Simulation summary

CdCo₂O₄ spinel; DFT (r2SCAN); volume per atom: 10.4 Å³ per atom
tetragonal MgMn₂P₂ in I4/mmm; DFT (r2SCAN); highest magnetic moment on any atom: 1.89 μB; spontaneous magnetization: 0.65 T; modulus of the electron spin polarization P(E_F): 33 %; energetic preference for ferromagnetism over the lowest-lying alternative ordering: 18 meV per magnetic atom
triclinic TlC₄F in P1; r2SCAN+rVV10; volume per atom: 14.0 Å³ per atom
hexagonal Pd₆Al₂B in P-62m; DFT (r2SCAN); E_f: -0.61 eV per atom
triclinic K₂Be₅C₃N₈ in P1; r2SCAN+rVV10; density ρ: 1.85 g/cc; formation energy ΔE_cp relative to the most competing phases: 29 meV atom⁻¹; E_coh: 5.38 eV per atom
tetragonal Bi₂CuO₂I₃ in P4/nmm, gap: HSE06, wavelength: 589, thickness: 500; an independent-particle absorption spectrum (r2SCAN+rVV10, shifted to HSE06's gap); calculated absorption onset relative to the band gap: 1.36 eV; polarization anisotropy of the absorption onset: 0.01 eV; optical absorption coefficient α at 589 nm: 0.57 per μm; theoretical maximum solar cell efficiency for a film 500 nm thick: 10.3 %; index of refraction n for 589 nm light: 2.72; birefringence at 589 nm: 0.137
cubic Na₃SbTe₄ in I-43m; r2SCAN+rVV10; magnetic moment: 0.00 Bohr magnetons per atom
orthorhombic CoMn₂O₄ in Imma; r2SCAN+U+rVV10; highest magnetic moment on any atom: 3.92 μB; spontaneous magnetization: 0.78 T; energetic preference for ferromagnetism over the lowest-lying alternative ordering: -51 meV per magnetic atom [expt.: CoMn2O4 (spinel): saturation moment per atom 0.014 μB (4 K)]
tetragonal Fe₃Co₃Si₂ in P4₂/mcm; r2SCAN+rVV10; highest magnetic moment on any atom: 2.91 μB; spontaneous magnetization: 1.49 T; modulus of the electron spin polarization P(E_F): 49 %; energetic preference for ferromagnetism over the lowest-lying alternative ordering: 152 meV per magnetic atom [expt.: Fe1.5Co1.5Si (alloy, Fm-3m): saturation moment per atom 1.405 μB (1.8 K, SQUID magnetometry)]
Rb2CuInCl6 in I4/mmm; r2SCAN+rVV10; magnetic moment: 0.00 Bohr magnetons per atom
monoclinic Mn₄AsBr₅ in C2/m; r2SCAN+U+rVV10; calculated E_gap: 2.10 eV
trigonal Li₂SiF₆ in P312; r2SCANh; volume per atom: 9.6 Å³ per atom
orthorhombic AgAuSe in Cmcm; r2SCAN+rVV10; calculated E_gap: 0.66 eV
BAsS3 in P213; hybrid DFT (HSE06); calculated E_gap: 3.35 eV
cubic La₂CoCrO₆ in Fm-3m; DFT (r2SCAN); volume per atom: 11.2 Å³ per atom
orthorhombic HfHg in Imma; DFT (r2SCAN); density ρ: 14.94 g/cc; E_coh: 3.46 eV per atom; total density of states (TDOS) at E_F: 0.65 per eV per atom